Within rigid-ion Morse (force field), Ti3SnO8 (P3m1, No. 156) is found to have a cell volume per atom of 24.6 A^3/atom.
Within DFT (PBE), Cu4SiCS6 (C2, No. 5) is found to have a cell volume per atom of 18.4 A^3/atom.
CdPbSSe (R3m, No. 160) was studied in DFT (PBE), where its cell volume per atom equals 25.1 A^3/atom.
In the lab, TiC (Fm-3m) at ambient pressure shows a volume of 10.13 Å³/atom (diffraction). B1 titanium carbide (at a pressure of 7.5 GPa) was studied in SCAN, where its cell volume per atom equals 9.8 A^3/atom.